Within r²SCAN, SrLaCuS3 [Cmcm] (-1.6% uniaxial strain along [010]) is found to have a computed smallest direct gap of 1.860 eV. In the lab, unstrained SrLaCuS3 (alloy, Pnma) shows a band gap of 1.86 eV (diffuse reflectance).

Within optB88-vdW, HfAuGa [P-62m] is found to have a volume of 18.5 Å³ per atom.

trigonal Nb$_{2}$Co$_{8}$NiTi [P3m1] was studied in r²SCAN (remark: doubtful: it includes the strain energy of another functional's geometry), where its formation energy equals -0.07 eV per atom.

D019 Fe$_{3}$Ga [P6$_{3}$/mmc] (-3% (0001) biaxial strain) was studied in r²SCAN, where its spin polarisation near the Fermi level equals -40.73 % and its largest spin moment on one atom equals 2.472 μB. In the lab, unstrained Fe3Ga (Fm-3m) shows an ordered moment of 1.5 μB (for Fe, 298 K, site A).

rhombohedral BaPdAgGa [R3m] was studied in r2SCAN+SOC, where its density of states within about 0.2 eV of the Fermi level equals 0.557 states/eV per atom.

trigonal Mg$_{3}$Pd$_{4}$Cd$_{2}$ [P-3m1] was studied in HSE, where its volume equals 17.0 Å³ per atom.

Within SevenNet-l3i5 (machine-learned potential), tetragonal ScTiCu$_{4}$In$_{2}$ [P4/mmm] (ordering with P4/mmm symmetry, 100% of pairs unlike) is found to have a volume of 16.0 Å³ per atom.

rhombohedral PbLa$_{2}$ZrO$_{6}$ [R32] was studied in SevenNet-0 (machine-learned potential), where its lowest optical phonon at the zone centre (negative if imaginary) equals -225.8 cm⁻¹.

Within HSE, triclinic Zn$_{2}$SnGeP$_{4}$ [P1] is found to have an energy relative to the I-4 order of 1.688 meV/atom.

Within HSE, trigonal Cs$_{2}$FeF$_{6}$ [P-3m1] (in the ferromagnetic phase) is found to have a magnetic moment of 0.44 μB per atom.

Within DFT-LDA, trigonal KNiAu$_{3}$C$_{6}$N$_{6}$ [P312] (remark: doubtful: it includes the strain energy of another functional's geometry) is found to have a formation energy of 0.27 eV per atom.

Within LDA (VWN), hexagonal MnMoP$_{2}$ [P6$_{3}$/mmc] (remark: doubtful) is found to have a spin polarisation near the Fermi level of -12.52 %.